DFT results

1. ruthenium aluminum phosphide Ru₆Al₅P [Immm]: DFT-r2SCAN lattice parameter a 4.181 Å, unit-cell edge length b 5.941 Å, lattice constant c 12.55 Å, density ρ 8.226 g/cm³, mean NN distance 2.515 Å
2. In₄NAs₂Sb [R3m], under uniaxial strain of -2% in the [0001] direction: DFT-r2SCAN lattice parameter a 4.218 Å, lattice constant c 41.07 Å, density ρ 5.864 g/cm³, mean NN distance 2.480 Å, minimum distance from Sb to its nearest neighbors 2.733 Å, distance from Sb to its farthest first-shell neighbor 2.803 Å
3. In₂B₂Al₃As₇ [R3m], (0001) plane strained biaxially by -1%: DFT-r2SCAN lattice parameter a 3.897 Å, lattice constant c 68.75 Å, density ρ 4.720 g/cm³, mean NN distance 2.321 Å, minimum distance from B to its nearest neighbors 2.055 Å, distance from B to its farthest first-shell neighbor 2.079 Å
4. LaMnSbO₆ [P312], (0001) plane strained biaxially by -2%: DFT-PBEsol lattice parameter a 5.020 Å, lattice constant c 5.297 Å, density ρ 5.913 g/cm³, mean NN distance 1.957 Å, minimum distance from Mn to its nearest neighbors 1.888 Å, distance from Mn to its farthest first-shell neighbor 1.888 Å
5. hafnium rhodium carbide Hf₂Rh₆C [Fm3̄m]: DFT-PBEsol lattice parameter a 7.921 Å, density ρ 13.18 g/cm³, mean NN distance 2.189 Å
6. Fe-Pt-Ni compound Fe₄PtNi [P6/mmm], (0001) plane strained biaxially by +2%: DFT-PBEsol lattice parameter a 4.090 Å, lattice constant c 4.892 Å, density ρ 11.18 g/cm³, mean NN distance 2.390 Å, minimum distance from Pt to its nearest neighbors 2.446 Å, distance from Pt to its farthest first-shell neighbor 2.672 Å
7. Sr2RuFeO6 [C2/m]: DFT-HSE06 (remark: doubtful: a label or description may not fit the structure that was computed) lattice parameter a 9.586 Å
8. PbSnSeTe [P4mm], under uniaxial strain of +1.5% in the [001] direction: DFT-PBEsol lattice parameter a 4.384 Å, lattice constant c 12.65 Å, density ρ 7.271 g/cm³, mean NN distance 2.972 Å, minimum distance from Se to its nearest neighbors 2.823 Å, distance from Se to its farthest first-shell neighbor 3.320 Å
9. Mn2FeCo4Ni5 [Pmm2]: DFT-PBEsol lattice parameter a 3.487 Å, unit-cell edge length b 3.512 Å, lattice constant c 10.33 Å, density ρ 9.118 g/cm³, mean NN distance 2.439 Å, minimum distance from Ni to its nearest neighbors 2.434 Å
10. Ag7Al [Pmmm]: DFT-r2SCAN lattice parameter a 2.946 Å, unit-cell edge length b 5.805 Å, lattice constant c 7.962 Å, density ρ 9.536 g/cm³, mean NN distance 2.843 Å
11. Ag2GeSSe2 [Cmc21], +1.2% biaxial strain in the (001) plane: DFT-HSE06 lattice parameter a 12.60 Å, unit-cell edge length b 7.332 Å, lattice constant c 6.507 Å, density ρ 5.285 g/cm³, mean NN distance 2.409 Å, minimum distance from Ag to its nearest neighbors 2.613 Å
12. Rh-Ni-Cu compound RhNi₃Cu₄ [I4/mmm], at 15 GPa: DFT-r2SCAN lattice parameter a 3.485 Å, lattice constant c 14.10 Å, density ρ 10.34 g/cm³, mean NN distance 2.438 Å, minimum distance from Cu to its nearest neighbors 2.430 Å, distance from Cu to its farthest first-shell neighbor 2.525 Å
13. Ta₈SeS₃ [I4mm], at 3 GPa: r2SCAN+D3(BJ) lattice parameter a 4.677 Å, lattice constant c 18.45 Å, density ρ 13.35 g/cm³, mean NN distance 2.588 Å, minimum distance from Se to its nearest neighbors 2.624 Å, distance from Se to its farthest first-shell neighbor 3.313 Å
14. C₆H₁₀O₃ [P3₂], at 4 GPa: r2SCAN+D3(BJ) lattice parameter a 8.982 Å, lattice constant c 5.698 Å, density ρ 1.629 g/cm³, mean NN distance 1.125 Å, minimum distance from O to its nearest neighbors 0.982 Å, distance from O to its farthest first-shell neighbor 1.458 Å [experiment: C6H10O3 (P32) at ambient pressure: a = 9.834, c = 5.995 Å (180 K, diffraction)]
15. magnesium vanadium fluoride MgVF₆ [C2/m]: DFT-r2SCAN lattice parameter a 17.14 Å, unit-cell edge length b 5.447 Å, lattice constant c 7.497 Å, density ρ 2.990 g/cm³, mean NN distance 1.824 Å, cell angle beta (conventional cell) 115.7 °
16. titanium selenide TiSe [Pnma]: DFT-r2SCAN lattice parameter a 6.466 Å, unit-cell edge length b 3.481 Å, lattice constant c 6.239 Å, density ρ 6.000 g/cm³, mean NN distance 2.535 Å, minimum distance from Ti to its nearest neighbors 2.535 Å [experiment: a = 6.462, b = 3.494, c = 6.222 Å (X-ray diffraction, on the paper's own axes)]
17. In₂AlPAs₂ [Pm], under uniaxial strain of -1% in the [001] direction: DFT-r2SCAN lattice parameter a 7.228 Å, unit-cell edge length b 4.175 Å, lattice constant c 10.12 Å, density ρ 4.755 g/cm³, mean NN distance 2.496 Å, minimum distance from Al to its nearest neighbors 2.352 Å
18. Zr2TiS4Se2 [P3m1], +3% uniaxial strain along [11-20]: HSE06+D3 lattice parameter a 3.629 Å, lattice constant c 18.06 Å, density ρ 4.091 g/cm³, mean NN distance 2.530 Å, minimum distance from Se to its nearest neighbors 2.653 Å, distance from Se to its farthest first-shell neighbor 2.685 Å
19. CoAg2Cu2 [I4/mmm], +1% biaxial strain in the (001) plane: DFT-PBEsol lattice parameter a 2.752 Å, lattice constant c 17.61 Å, density ρ 10.00 g/cm³, mean NN distance 2.542 Å, minimum distance from Cu to its nearest neighbors 2.446 Å, distance from Cu to its farthest first-shell neighbor 2.964 Å
20. Sc-Cd-Cu-Zn compound Sc₄CdCu₂Zn [R3̄m]: DFT-r2SCAN lattice parameter a 4.718 Å, lattice constant c 23.14 Å, density ρ 5.412 g/cm³, mean NN distance 2.829 Å, minimum distance from Cd to its nearest neighbors 2.925 Å, distance from Cd to its farthest first-shell neighbor 3.320 Å
21. ZrTi₃Co₂Ni₂Ge₄ [Pm], at 6 GPa: DFT-r2SCAN lattice parameter a 6.241 Å, unit-cell edge length b 3.730 Å, lattice constant c 7.037 Å, density ρ 7.710 g/cm³, mean NN distance 2.424 Å, minimum distance from Ge to its nearest neighbors 2.318 Å
22. Pb₂CGe [R3m]: DFT-r2SCAN lattice parameter a 4.091 Å, lattice constant c 20.87 Å, density ρ 8.219 g/cm³, mean NN distance 2.426 Å, minimum distance from C to its nearest neighbors 2.295 Å, distance from C to its farthest first-shell neighbor 2.452 Å
23. Ta-W-Mo compound Ta₅W₄Mo [P4/mmm]: DFT-r2SCAN lattice parameter a 3.223 Å, lattice constant c 16.12 Å, density ρ 17.21 g/cm³, mean NN distance 2.789 Å
24. calcium lead telluride CaPb₂Te₃ [Immm], under uniaxial strain of -0.5% in the [010] direction: DFT-r2SCAN lattice parameter a 4.592 Å, unit-cell edge length b 6.460 Å, lattice constant c 13.82 Å, density ρ 6.782 g/cm³, mean NN distance 3.223 Å, minimum distance from Ca to its nearest neighbors 3.215 Å
25. InTe-I, under uniaxial strain of +1.6% in the [001] direction: DFT-r2SCAN lattice parameter a 8.566 Å, lattice constant c 7.326 Å, density ρ 5.991 g/cm³, mean NN distance 3.039 Å, minimum distance from Te to its nearest neighbors 2.838 Å, distance from Te to its farthest first-shell neighbor 2.838 Å [experiment: unstrained InTe (I4/mcm): density 6.29 g/cm³ (298 K); unstrained InTe (tetragonal, I4/mcm): a = 8.44, c = 7.2 Å]
26. Rh4InAl3 [P4/mmm]: DFT-r2SCAN lattice parameter a 4.268 Å, lattice constant c 6.194 Å, density ρ 8.940 g/cm³, mean NN distance 2.615 Å, minimum distance from Al to its nearest neighbors 2.592 Å, distance from Al to its farthest first-shell neighbor 3.097 Å
27. Ba₂Pd₂SeS₃ [Pm]: DFT-r2SCAN lattice parameter a 6.371 Å, unit-cell edge length b 5.693 Å, lattice constant c 6.455 Å, density ρ 5.180 g/cm³, mean NN distance 2.583 Å
28. monoclinic Cu₂GeS₃: DFT-HSE06 lattice parameter a 6.459 Å, unit-cell edge length b 11.33 Å, lattice constant c 6.439 Å, density ρ 4.399 g/cm³, mean NN distance 2.245 Å, cell angle beta (conventional cell) 108.6 ° [experiment: a = 5.3 Å (on the paper's own axes), density 4.36 g/cm³]
29. NbMoS2Se2 [R3m], at 3 GPa: r2SCAN+rVV10 lattice parameter a 3.295 Å, lattice constant c 36.17 Å, density ρ 6.020 g/cm³, mean NN distance 2.470 Å, average distance from the Mo site to its 6 nearest neighbors 2.473 Å
30. CoNi5S8 [F-43m]: DFT-r2SCAN lattice parameter a 9.353 Å, density ρ 4.942 g/cm³, mean NN distance 2.177 Å, minimum distance from S to its nearest neighbors 2.127 Å, distance from S to its farthest first-shell neighbor 2.279 Å
31. vanadium iron sulfide VFe₅S₈ [Pm], at 10 GPa: DFT-r2SCAN lattice parameter a 8.313 Å, unit-cell edge length b 3.162 Å, lattice constant c 8.443 Å, density ρ 5.003 g/cm³, mean NN distance 2.180 Å, minimum distance from V to its nearest neighbors 2.183 Å
32. cesium iron fluoride Cs₂FeF₆ [P3̄m1], in the ferromagnetic phase: DFT-PBEsol lattice parameter a 6.080 Å, lattice constant c 5.019 Å, density ρ 4.502 g/cm³, mean NN distance 2.130 Å